Computed values

## Sc2GaN3 (P-3m1), on the lattice of Sc2AlN3
SevenNet-l3i5 (machine-learned potential) results
remark: without LO-TO splitting
highest zone-center phonon frequency: 690 cm⁻¹

## GaAl3O6 (R-3), +2% uniaxial strain along [11-20]
DFT (PBEsol) results
remark: doubtful
hole mass (harmonic mean over directions): 1.856 m_e

## Cs₂Li₃CrO₄ (Ibam)
PBE+U results
net magnetic moment: 0.30 μB per atom

## α-quartz SiO2 (P3221)
DFT (PBEsol) results
remark: without LO-TO splitting
highest zone-center phonon frequency: 1140 cm⁻¹
lab value: highest zone-centre phonon 1157 cm⁻¹ (1.5 K, infrared reflectivity fit)

## fluorite-type SrF₂, under biaxial strain of +0.5% in the (110) plane
DFT (PBE) results
volume: 16.8 Å³ per atom
lab value: unstrained SrF2 (Fm-3m): volume 16.26 Å³/atom (diffraction)

## CuSiO₃ (Pmn2₁), at p = 2 GPa
DFT (PBE) results
volume: 12.6 Å³ per atom
lab value: CuSiO3 (R-3) at ambient pressure: volume 15.50 Å³/atom (diffraction)

## ZrNbCN (P4/mmm)
DFT (r2SCAN) results
density: 7.456 g/cm³
mean distance to the nearest neighbour: 2.259 Å
lattice constant a: 3.194 Å
lattice constant c: 4.587 Å
mean distance from the Zr site to its 6 nearest neighbours: 2.270 Å

## α-Ge₃N₄, under biaxial strain of -0.8% in the (0001) plane
DFT (PBEsol) results
energy relative to the unstrained cell: 1.784 meV/atom
mean in-plane stress, positive in tension: -2.817 GPa

## PbZnSe₂ (R3̄m)
PET-MAD-S 1.6 (machine-learned potential) results
lowest optical phonon at the zone centre (negative if imaginary): -29.87 cm⁻¹

## Cd₃HgSe₄ (Cm)
rev-vdW-DF2 results
volume: 29.4 Å³ per atom

## InGaSSe (R3m), under biaxial strain of +0.8% in the (0001) plane
PBE+D3 results
volume: 26.2 Å³ per atom

## La₂ScAlO₆ (P4/mmm), at p = 8 GPa
WC results
remark: doubtful
hole mass (harmonic mean over directions): 1.128 m_e

## CeO (Fm3̄m)
PBE+SOC results
mean Fermi velocity: 1.585 10⁵ m/s

## Mg₂CdZn₅O₈ (Cm), under biaxial strain of -0.5% in the (001) plane
DFT (PBEsol) results
hole mass (harmonic mean over directions): 0.681 m_e
energy relative to the unstrained cell: 0.343 meV/atom
mean in-plane stress, positive in tension: -0.771 GPa

## HfZrCN (R3m), -3.6% biaxial strain in the (10-10) plane
DFT (PBEsol) results
lattice constant c: 15.31 Å
density: 10.73 g/cm³
mean distance to the nearest neighbour: 2.230 Å
shortest distance from N to its first shell of neighbours: 2.221 Å
longest distance from N to its first shell of neighbours: 2.311 Å
strain normal to the (10-10) plane: 2.211 %

## H₄CoO₂Cl₂ (Immm)
DFT (PBE) results
largest spin moment on one atom: 2.438 μB
lab value: H4CoO2Cl2 (C2/m): ordered moment 3.3 μB (for Co)